DD-r2SCANH with spin-orbit coupling gives tetragonal PbO a calculated E_gap of 2.31 eV. In experiments on it, the band gap is 1.94 eV (300 K, optical absorption).
r2SCAN, averaged at 300 K gives HgSnB2O6 (No. 148) an average hole effective mass of 1.92 m₀.
DFT (r2SCAN) gives Al2AuAgTe4 (No. 82) a ρ of 5.95 g/cm³, a formation energy with respect to competing phases of 24 meV/atom and an atomisation energy per atom of 3.21 eV/atom.
DFT (r2SCAN) predicts that Cd4Sc3 (No. 148) has a Fermi speed of 3.30 10⁵ m/s.
DFT (r2SCAN) gives Cd2S2O4 (No. 122) an E_form of -1.29 eV/atom.
PET-OMat, Reuss's bound at 300 K (on a structure that the potential relaxed and DFT didn't) predicts that Cr3Ti2CN4 (R-3m) has a bulk modulus in the Reuss approximation at room temperature computed with a machine-learned force field of 197 GPa.
optB86b-vdW predicts that NH4F (P63mc) has an atomic volume of 10.2 Å³/atom. Measurements on NH4F (P63mc) find a volume of 10.17 Å³/atom (diffraction).
DFT (r2SCAN) gives Ra2Pt (R-3m) a ρ of 7.26 g/cm³, a formation energy with respect to competing phases of -62 meV/atom, an atomisation energy per atom of 3.51 eV/atom and a N(EF) of 0.41 per eV per atom.
DFT (r2SCAN) gives TaNb4Te4 (P-1) a ρ of 8.55 g/cm³, a formation energy with respect to competing phases of 37 meV/atom, an atomisation energy per atom of 5.17 eV/atom and a N(EF) of 0.38 per eV per atom.
DFT (r2SCAN) gives OsReVTi (No. 216) an E_form of -0.55 eV/atom.
DFT (r2SCAN) predicts that Al2ThLa5 (No. 38) has an E_form of -0.21 eV/atom.
r2SCAN, for the best-conducting or the mean polarisation predicts that Sn2NiLi2 (No. 141) (remark: above a zero of ε1 at 1.99 eV that is too damped to count) has a lowest plasmon energy for the most conductive or the average polarisation of 13.71 eV.